When rhombohedral Cd2BiTaO6 (R-3) (-3% biaxial strain in the (0001) plane, other dimensions held) is calculated with HSE06@PBE, the calculated smallest direct gap is 3.092 eV.

We ran HSE06@PBE on cubic CsPbF3 (-0.75% biaxial strain in the (001) plane) and found that its calculated smallest direct gap is 3.535 eV.

We ran DFT-LDA on cubic ordered Sn0.125Si0.875 (P-43m) (remark: doubtful: the gap is so narrow that the bands may be crossed or inverted) and found that its calculated smallest direct gap is 0.103 eV.

We ran HSE06@PBE on orthorhombic Ba2In2O5 (Ima2) (-1.5% uniaxial strain along [100]) and found that its calculated smallest direct gap is 2.317 eV. Measurements on Ba2In2O5 (Ima2) find an optical gap of 2.94 eV (at an unstated temperature, by diffuse reflectance spectroscopy, on a polycrystal).

When trigonal ScAl2N3 (P3m1) (on the lattice of GaAl2N3) is calculated with HSE06 hybrid DFT, the calculated smallest direct gap is 4.309 eV.

We ran GGA-PBE on trigonal TiSnS2Se2 (P3m1) (on the lattice of HfSnS2Se2) and found that its calculated smallest direct gap is 0.352 eV.

We ran HSE06@PBE on monoclinic Sn2Ge3SiN8 (C2/m) (-0.8% uniaxial strain along [100]) and found that its calculated smallest direct gap is 2.081 eV.

We ran GW (G0W0 from PBE) on CuAu-ordered AlGaAs2 (P-4m2) (+1% uniaxial strain along [100]) and found that its calculated smallest direct gap is 1.911 eV.

When monoclinic ordered ZnSe0.4Te0.6 (Cm) is calculated with HSE06@PBE, the calculated smallest direct gap is 1.926 eV.

We ran HSE06@PBE on trigonal Hf2ZrS6 (P-3m1) and found that its calculated smallest direct gap is 2.729 eV.

When monoclinic ScGa2AlO6 (Cm) is calculated with GW (G0W0 from PBEsol), the calculated smallest direct gap is 5.266 eV.

When trigonal ScGaAl2N4 (P3m1) (+1.5% biaxial strain in the (0001) plane) is calculated with GW (G0W0 from PBEsol), the calculated smallest direct gap is 4.346 eV.

We ran LDA (VWN) on HfNCl (R-3m) (+2.4% biaxial strain in the (0001) plane) and found that its calculated smallest direct gap is 2.235 eV. Experimentally, unstrained HfNCl (R-3m) has a smallest direct gap of 4.0 eV (powder, optical spectroscopy).

We ran GW (G0W0 from PBE) on 1T-SnSe2 (+0.75% uniaxial strain along [11-20]) and found that its calculated smallest direct gap is 1.226 eV. Measurements on unstrained SnSe2 (P-3m1) find a smallest direct gap of 1.62 eV (optical measurement).

When a sheet of SnBi2Te4 is calculated with HSE03, the calculated smallest direct gap is 1.236 eV.

We ran HSE06@PBE on monoclinic SrGa2As2 (P21/c) (-2% biaxial strain in the (001) plane) (remark: doubtful: the k-points may have missed a band edge, or a crossing of bands) and found that its calculated smallest direct gap is 1.879 eV.